DFT results

Formula & Space group & System & lab value & Functional & Remark & Result \\
\hline
IrCuMg4 & P4/mmm, tetragonal & - & - & hybrid DFT (HSE06) & - & stiffness matrix element C33 76.30 GPa; stiffness matrix element C44 14.56 GPa; Poisson's ratio (Voigt–Reuss–Hill average) 0.331; longitudinal acoustic velocity (polycrystalline average) 4.050 km/s; speed of sound (shear waves, polycrystal) 2.036 km/s; Debye temperature from elastic wave velocities 248.6 K \\
aluminum arsenate & P3121, trigonal & +1.5% equibiaxial strain in (0001) & - & hybrid DFT (HSE06) & - & calculated E_g 6.25 eV \\
PdPtSb2 & P-3m1, trigonal & - & - & HISS & - & calculated E_g 0.00 eV \\
MoP & P-6m2 & +3% biaxial strain in the (11-20) plane & unstrained MoP (P-6m2): volume = 14.35 Å³/atom (diffraction) & hybrid DFT (HSE06) & - & mean atomic volume 14.6 Å³/atom \\
SrTiO3 & P21/m & +3% uniaxial strain along [001], other dimensions held & unstrained SrTiO3 (Pm-3m): static permittivity = 300 (microwave) & DFT-PBEsol & - & static dielectric constant 10.4 \\
Hf3TaO & Pm-3m & +3% uniaxial strain along [110] & - & PET-OMat-S (machine-learned potential) & - & mean atomic volume 17.7 Å³/atom \\
AgIn2PS2 & I-4m2, tetragonal & - & - & PET-MAD-S 1.6 (machine-learned potential) & - & G_VRH 17.28 GPa; VRH Young's modulus 47.11 GPa; stiffness matrix element C11 91.82 GPa; stiffness matrix element C12 32.02 GPa; stiffness matrix element C13 49.50 GPa; stiffness matrix element C33 71.04 GPa \\
InAl2PAs2 & I-4m2, tetragonal & - & - & PET-OMat-S (machine-learned potential) & - & stiffness matrix element C44 45.10 GPa; Poisson's ratio (Voigt–Reuss–Hill average) 0.270; empirically estimated Vickers hardness 5.285 GPa; longitudinal acoustic velocity (polycrystalline average) 5.290 km/s; speed of sound (shear waves, polycrystal) 2.969 km/s; Debye temperature from elastic wave velocities 339.3 K \\
CuZn2GaTe4 & I-42m, tetragonal & -0.8% equibiaxial strain in (100) & - & hybrid DFT (HSE06) & - & lowest zone-centre optic mode frequency (negative when imaginary) 56.92 cm⁻¹ \\
RaSrMgMoO6 & F-43m & - & - & LDA+U & - & calculated E_g 2.33 eV \\
Sr2AgP & R-3m, rhombohedral & - & - & mBJ & - & hole conductivity effective mass (directional harmonic mean) 2.376 mₑ \\
NaLiO2 & P63/mmc, hexagonal & - & - & SevenNet-0 (machine-learned potential) & - & stiffness matrix element C44 19.67 GPa; Poisson's ratio (Voigt–Reuss–Hill average) 0.276; longitudinal acoustic velocity (polycrystalline average) 5.698 km/s; speed of sound (shear waves, polycrystal) 3.170 km/s; Debye temperature from elastic wave velocities 476.4 K \\
K2Cd2F4BrCl & I4mm & - & - & DFT (r2SCAN) & without LO-TO splitting & highest optical phonon frequency at Γ 438 cm⁻¹ \\
La2PdPt & Amm2, orthorhombic & lattice parameters set to La2PdCu values & - & hybrid DFT (HSE06) & - & calculated E_g 0.00 eV \\
CuO & Fm-3m & - & CuO (C2/c): volume = 10.13 Å³/atom (diffraction) & HSE06+D3(BJ) & - & mean atomic volume 8.9 Å³/atom \\
Na4HgSb2 & R-3m & - & - & PET-OMAD-S+D3(BJ) (machine-learned potential) & - & stiffness matrix element C44 4.06 GPa; Poisson's ratio (Voigt–Reuss–Hill average) 0.303; longitudinal acoustic velocity (polycrystalline average) 2.739 km/s; speed of sound (shear waves, polycrystal) 1.457 km/s; Debye temperature from elastic wave velocities 154.8 K \\
Pt5Al & Cmmm, orthorhombic & - & - & DFT-PBEsol & - & lowest zone-centre optic mode frequency (negative when imaginary) 90.65 cm⁻¹ \\
Cu4Al3GaGe4 & I4mm, tetragonal & - & - & DFT (r2SCAN) & without LO-TO splitting & highest optical phonon frequency at Γ 320 cm⁻¹ \\
PbLaAgSeTe2 & Cmcm, orthorhombic & - & - & DFT (r2SCAN) & - & CBM effective mass 0.29 mₑ \\
Hg3Zn3SeTe5 & P3m1 & - & - & DFT-PBEsol & - & calculated E_g 0.00 eV \\
InAl3B2Sb6 & P3m1 & - & - & DFT-PBEsol & - & G_VRH 27.01 GPa; VRH Young's modulus 70.04 GPa; stiffness matrix element C11 86.72 GPa; stiffness matrix element C12 42.25 GPa; stiffness matrix element C13 31.11 GPa; stiffness matrix element C33 141.0 GPa \\
Ru3InSiGe & I4/mmm, tetragonal & - & - & BEEF-vdW & - & calculated E_g 0.00 eV \\
AlSiO3 & P-31m & - & - & hybrid DFT (HSE06) & - & ρ 3.190 g/cm3; mean nearest-neighbour distance 1.706 Å; unit-cell edge length a 4.708 Å; c-axis length 5.590 Å; Al-site bond length averaged over the 6 nearest neighbours 1.892 Å \\
TiPtAg & P4/nmm & - & - & hybrid DFT (HSE06) & - & lowest zone-centre optic mode frequency (negative when imaginary) 75.83 cm⁻¹ \\